We ran DFT (PBEsol) on a two-dimensional structure of BiGa2Sb3Te9 (fixed InGa2Sb3Te9 cell) (remark: doubtful) and found that its E_vac − E_CBM is 4.79 eV. We ran PW91 on B1 ZrN and found that its average volume per atom is 12.1 Å3/atom. In the lab, ZrN (Fm-3m) shows a volume of 11.99 Å³/atom (diffraction). When tetragonal Ni9PtCo2 (P4/mmm) is calculated with PET-OMat-S (machine-learned potential), the E_form is -0.01 eV/atom. When a two-dimensional structure of ordered W0.5Mo0.5S0.5Se1.5 is calculated with RPBE+SOC (remark: doubtful: it includes the strain energy of another functional's geometry), the E_form is -0.58 eV/atom. When trigonal ZnPbSSe (P3m1) (pressure: 2 GPa) is calculated with DFT (PBE), the computed energy band gap is 0.73 eV. When monoclinic Ge2Ga2Te5 (Cm) is calculated with PET-OMat-S (machine-learned potential) (remark: without LO-TO splitting), the highest-frequency Γ mode without LO–TO splitting is 184 cm^-1. When CoInNi (P3m1) is calculated with MACE-MPA-0 (machine-learned potential), the shear modulus (VRH average) is 33.23 GPa, the polycrystalline Young's modulus (Hill) is 90.69 GPa, the elastic stiffness c11 is 144.4 GPa, the elastic stiffness c12 is 87.13 GPa, the elastic stiffness c13 is 85.65 GPa and the elastic stiffness c33 is 214.7 GPa. We ran AM05 on CdZnSn2O6 (R3) and found that its computed energy band gap is 1.19 eV.